Calculated properties

Compound	Symmetry	Case	Method	Remark	Result	measured
Ba2EuSbO6	Fm-3m	-	DFT-HSE06	-	calculated Eg 3.71 eV	-
BaFe12O19	P63/mmc	-	PBE+D3	D3 may have made this false	net magnetization 0.62 Bohr magnetons per atom	saturation moment per atom 0.622 μB (M-type hexagonal ferrite, per formula unit, at 0 K)
L21 Ni2HfAl	-	-	DFT-r2SCAN	-	atomization energy per atom 5.47 eV/atom	-
MnGeO3	Pbca	-	r2SCAN+rVV10	-	lattice parameter a 5.444 angstrom; b lattice parameter 19.251 angstrom; lattice constant c 9.186 angstrom	a = 5.437, b = 19.245, c = 9.228 Å (diffraction, on the paper's own axes)
ErPt2 Laves phase	-	-	DFT-PBEsol	-	lattice parameter a 7.555 angstrom	a = 7.575 Å (diffraction)
BaHgS2	Pmc21	-	B3LYP	-	formation energy -1.32 eV/atom	-
KTaO3	Pm-3m	-	DFT-HSE06	-	K0 212 GPa	bulk modulus 230 GPa
AuSe	C2/m	-	rev-vdW-DF2	-	formation energy -0.06 eV/atom	formation enthalpy -7.9 kJ/mol (monoclinic, 298 K)
GdAg2	I4/mmm	-	DFT-r2SCAN	-	spin moment per Gd atom 7.14 μB	-
rock-salt NaBr	Fm-3m	on the r2SCAN+rVV10 structure	DD-r2SCANH with spin-orbit coupling	-	calculated direct gap Eg^dir 7.19 eV	band gap 7.5 eV (rock-salt, approximate)
pyrite-type OsS2	Pa-3	-	PBE+D3	-	lattice parameter a 5.615 angstrom	a = 5.62 Å (erlichmanite, approximate value)
perite PbBiO2Cl	-	at the r2SCAN geometry	HSE06 with spin-orbit coupling	-	calculated Eg 2.90 eV	optical gap 2.45 eV (at an unstated temperature, by diffuse reflectance, on a powder)
HgIn2S4 (mercury indium sulfide)	Fd-3m	-	r2SCAN+D3	-	formation energy -0.66 eV/atom	-
orthorhombic YF3	Pnma	-	RPBE	-	calculated direct gap Eg^dir 7.56 eV	-
B6P (boron subphosphide)	R-3m	at the r2SCAN geometry	LC-ωPBE	-	calculated direct gap Eg^dir 8.44 eV	-
SrGa2S4 (strontium thiogallate)	Fddd	-	vdW-DF2	-	lattice parameter a 12.641 angstrom; b lattice parameter 21.178 angstrom; lattice constant c 21.427 angstrom	a = 12.222, b = 20.501, c = 20.843 Å (orthorhombic layered, single crystal, 293 K, Fddd setting, single-crystal XRD, on the paper's own axes)
AlB2-type scandium diboride	-	-	optB88-vdW	-	formation energy -0.89 eV/atom	formation enthalpy -307 kJ/mol (AlB2 type, solution calorimetry)
K2B4O7	P-1	-	DFT-HSE06	-	cell volume per atom 12.1 Å^3/atom	volume 11.92 Å³/atom (diffraction)
InF3 (indium fluoride)	R-3c	at the r2SCAN geometry	B3LYP	-	calculated direct gap Eg^dir 6.63 eV	band gap 8.2 eV
akimotoite (magnesium metasilicate)	R-3	-	r2SCAN+D3	-	calculated direct gap Eg^dir 7.34 eV	MgSiO3 (enstatite, Pbca): band gap 8.8 eV (300 K, normal-incidence specular reflectance)
Ag2WO4 (silver tungstate)	Pnn2	-	r2SCANh	without LO-TO splitting	highest optical phonon frequency at Γ 915 cm⁻¹	Ag2WO4 (Fd-3m): highest zone-centre phonon 912 cm⁻¹ (powder, micro-Raman)
rock salt sodium chloride	-	-	r2SCAN+D3	-	high-frequency relative permittivity 2.44	electronic permittivity 2.25 (table mostly at 300 K)
cubic europium titanate	-	-	PBE+D3	-	K0 185 GPa	bulk modulus 180.9 GPa (cubic perovskite, powder, 300 K, high-pressure x-ray diffraction)
hexagonal copper(II) sulfide	-	-	vdW-DF3-opt2	-	formation energy -0.25 eV/atom	formation enthalpy -53 kJ/mol (hexagonal)
rhombohedral antimony	R-3m	-	optB88-vdW	-	cell volume per atom 32.1 Å^3/atom	volume 30.21 Å³/atom (299 K, diffraction)
SmCrO3	Pnma	-	MS2	-	longitudinal sound velocity 6.70 km/s; transverse speed of sound 3.65 km/s; θ_Debye 540 K	-
PdSe (palladium(II) selenide)	P42/mbc	at the r2SCAN geometry	G0W0 from PBE	-	calculated Eg 0.57 eV	PdSe (P42/m): band gap 0.2 eV (thermal gap)
Cu2MnAl Heusler alloy	-	-	PBE+D3	-	formation energy -0.11 eV/atom	-
Cs2Hg3I8	Cm	-	RPBE	it relaxed far from the starting structure	cell volume per atom 63.0 Å^3/atom	volume 45.23 Å³/atom (294 K, diffraction)
BaLa2ZnO5	I4/mcm	-	revPBE+D3	-	formation energy -2.81 eV/atom	-
BN (boron nitride)	F-43m	-	DFT-PBEsol	-	formation energy -1.35 eV/atom	formation enthalpy -266.1 kJ/mol (cubic (c-BN), 298 K)
tetragonal KN3	I4/mcm	-	r2SCAN0	-	formation energy -0.11 eV/atom	formation enthalpy -1.7 kJ/mol (298 K, tabulated standard enthalpy of formation)